Simulation summary

Calculations on BeSbF<sub>5</sub> (Pnma, no. 62) with r2SCAN+rVV10 yield an atomic volume of 15.0 A^3/atom.

In the lab, Al2Si4O11 (P-1) shows a volume of 13.06 Å³/atom (diffraction). With PBE, we obtain for Al<sub>2</sub>Si<sub>4</sub>O<sub>11</sub> (C2/m, no. 12) an atomic volume of 14.9 A^3/atom.

With r²SCAN, we obtain for RbPbF3 (Pmmn) an atomic volume of 22.2 A^3/atom.

Calculations on CsVF<sub>3</sub> (Pm-3m, no. 221) with r²SCAN yield an atomic volume of 15.6 A^3/atom.

With r2SCAN+rVV10, we obtain for BiAs<sub>9</sub>Te<sub>6</sub> (R3m, no. 160) an atomic volume of 26.0 A^3/atom.

Calculations on MgSiAsP (Pmc2<sub>1</sub>, no. 26) with r2SCAN+rVV10 yield an atomic volume of 22.1 A^3/atom.

With r²SCAN, we obtain for Li7NbO6 (R3) an atomic volume of 9.2 A^3/atom.

Calculations on Fe<sub>2</sub>Se<sub>3</sub>S (Pm, no. 6) with r²SCAN yield an atomic volume of 15.7 A^3/atom.

Calculations on FeCoAs<sub>2</sub> (P2<sub>1</sub>/m, no. 11) with r²SCAN yield an atomic volume of 13.5 A^3/atom.

With PBE, we obtain for Al<sub>3</sub>CrO<sub>6</sub> (R3, no. 146) an atomic volume of 9.1 A^3/atom.

In experiments on K2W2O7 (P21/c), the volume is 14.36 Å³/atom (diffraction). Calculations on K<sub>2</sub>W<sub>2</sub>O<sub>7</sub> (dipotassium ditungstate) (I4/mmm, no. 139) with r²SCAN yield an atomic volume of 14.3 A^3/atom.

Calculations on CsAgBi<sub>2</sub>O<sub>4</sub> (C2/m, no. 12) with r²SCAN yield an atomic volume of 22.8 A^3/atom.

With r2SCAN+D4, we obtain for C<sub>2</sub>N<sub>4</sub>Se<sub>2</sub> (C2/m, no. 12) an atomic volume of 16.2 A^3/atom.

With r2SCAN+rVV10, we obtain for Rb<sub>6</sub>C<sub>36</sub>ClF<sub>5</sub> (Pm, no. 6) (without spin polarization) an atomic volume of 12.5 A^3/atom.

With r²SCAN, we obtain for EuPtCd<sub>2</sub> (Cmcm, no. 63) an atomic volume of 23.0 A^3/atom.

As measured, NdTl (Pm-3m) has a volume of 28.49 Å³/atom (diffraction). Calculations on B2 NdTl with r²SCAN yield an atomic volume of 29.3 A^3/atom.

Calculations on Mn<sub>2</sub>Rh<sub>2</sub>B (I4/mcm, no. 140) (without spin polarization) with r²SCAN yield an atomic volume of 11.9 A^3/atom.

Measurements on Cs2O (R-3m) find a volume of 33.10 Å³/atom (diffraction). With r2SCAN+rVV10, we obtain for anti-CdCl2-type cesium monoxide an atomic volume of 31.9 A^3/atom.

Calculations on BaSrLu<sub>2</sub>O<sub>5</sub> (Cmcm, no. 63) with r²SCAN yield an atomic volume of 15.6 A^3/atom.

With r²SCAN, we obtain for PtSeS (P3m1, no. 156) an atomic volume of 21.6 A^3/atom.

Calculations on Li<sub>13</sub>Al<sub>2</sub>Si<sub>2</sub> (R-3m, no. 166) with PBE yield an atomic volume of 15.9 A^3/atom.

Experiment gives FeSe (P63/mmc) a volume of 17.02 Å³/atom (diffraction). Calculations on hexagonal ferrous selenide with r²SCAN yield an atomic volume of 17.7 A^3/atom.

With r²SCAN, we obtain for CrMnGaC (R3m, no. 160) an atomic volume of 11.7 A^3/atom.

Calculations on GeICl2 (C2/m) with rev-vdW-DF2 yield an atomic volume of 35.7 A^3/atom.